Simulation summary

With PBE, we obtain for Ba1 H2 Te2 Ti1 (Pmm2) (biaxially strained by +2.25% in the (100) plane, cell otherwise fixed) (remark: without LO-TO splitting) a highest Γ-point phonon frequency of 1258 cm^-1.

Calculations on Cu2 N2 Th1 (P-3) (under 6 GPa) with PBEsol yield a calculated Eg of 1.00 eV.

With PBE, we obtain for cubic double perovskite barium magnesium tungstate (ε = -4.5% along [001], all other strain components zero) an avg. NN distance rNN of 2.117 Å, a shortest center-to-vertex distance in the O coordination polyhedron of 1.913 Å and a largest O–ligand distance in the first coordination shell of 2.140 Å.

Calculations on a sheet of BiSb3Te6 with HSE06@PBE yield a CBM depth below vacuum of 4.19 eV.

With PW91, we obtain for LaYCo4Au4As4 (Pm) a magnetization M of 0.13 μ_B/atom.

With RPBE, we obtain for SnSi7 (R3) a softest optical mode frequency at q = 0 (negative if unstable) of 96.70 cm^-1.

Calculations on N2 O1 Si1 Ti1 (Cc) with PBE yield an elastic Debye temperature θD of 556.8 K.

Calculations on TaNb2C3 (Immm) with MACE-MPA-0 (machine-learned potential) yield a bulk modulus K of 351 GPa.

Calculations on O6 Pb1 Sr1 Zr2 (P4/mmm) with PBEsol yield a calculated Eg of 2.96 eV.

Calculations on cubic Ba2BiTaO6 (Fm-3m) (+0.5% biaxial strain parallel to (110)) with PBE yield a calculated Eg of 2.63 eV. Experiment gives Ba2BiTaO6 (R-3) a band gap of 3.2 eV (film, 40 nm, optical absorption).

Calculations on B6N5As (Cm) (at 4 GPa) with LAK yield a calculated Eg of 1.11 eV.

With PBEsol, we obtain for Hf4 Tl3 (P6/mmm) a ΔHf of 0.09 eV atom⁻¹.

Calculations on Ga1 Lu2 Mg1 (Fm-3m) (at the lattice parameters of MgLu2Al) with r²SCAN+rVV10 yield a c44 of 63.42 GPa and a Hill-averaged Poisson ratio of 0.254.

Calculations on Gd2 P1 Se1 (R-3m) (+1.5% biaxial strain parallel to (0001)) with PBEsol yield a magnetization M of 0.00 μ_B/atom.

With PBE, we obtain for Ni1 Pd1 Pt2 (Pmmm) (uniaxial [010] strain of -1.2%) a volume per atom of 14.4 Å³ per atom.

With PBE+rVV10L, we obtain for cadmium(II) sulfide (P63mc) (at the lattice parameters of CdSe) a c33 of 59.64 GPa, a c44 of 15.94 GPa, a Hill-averaged Poisson ratio of 0.246, a polycrystalline longitudinal sound velocity of 3.598 km s⁻¹, an isotropic aggregate VS of 2.089 km s⁻¹ and an elastic Debye temperature θD of 224.0 K. In experiments on unstrained CdS (P63mc), the C33 is 93.97 GPa (quoted from Bolef et al.). In experiments on unstrained CdS (hexagonal, P63mc), the C44 is 14.9 GPa (single crystal, 298 K) and the Poisson's ratio is 0.38 (polycrystal, 293 K). In experiments on unstrained CdS (hexagonal, class 6mm, P63mc), the transverse speed of sound is 1800 m/s (piezoelectrically stiffened shear mode v4D). In experiments on unstrained CdS (wurtzite, P63mc), the longitudinal speed of sound is 4.24 km/s and the Debye temperature is 219 K (0 K).

Calculations on Al2 N1 P1 (R3m) (uniaxial [11-20] strain of +1%) with PBE+D3(BJ) (remark: without LO-TO splitting) yield a highest Γ-point phonon frequency of 646 cm^-1.

With LDA, we obtain for Cd1 Se1 Sn1 Te1 (P4mm) a ΔHf of -0.32 eV atom⁻¹.

Calculations on Sn4SiSe10 (P-3m1) with r²SCAN+rVV10 yield a reciprocal of the direction-averaged inverse hole effective mass of 0.738 mₑ.

With WC, we obtain for Ag5NiSn2 (Pmm2) (at 12 GPa) a calculated Eg of 0.00 eV.

With PBEsol, we obtain for strontium zirconium oxide (Pnma) an εs of 36.2. As measured, SrZrO3 (Pnma) has a static permittivity of 30 (ceramic, at 11 GHz).

Calculations on nichromite (nickel chromite) (+1.5% biaxial strain parallel to (001)) with r2SCAN yield a volume per atom of 10.2 Å³ per atom. When unstrained NiCr2O4 (Fd-3m) is measured, the volume is 10.24 Å³/atom (302 K, diffraction).

With PBE+D3(BJ), we obtain for Au1 I4 Li1 (P21/c) (+0.5% biaxial strain parallel to (001)) a volume per atom of 32.1 Å³ per atom. As measured, unstrained Au1 I4 Li1 (P21/c) has a volume of 33.09 Å³/atom (diffraction).

With PBEsol, we obtain for N3 Sc2 Y1 (P-3m1) (remark: without LO-TO splitting) a highest Γ-point phonon frequency of 615 cm^-1.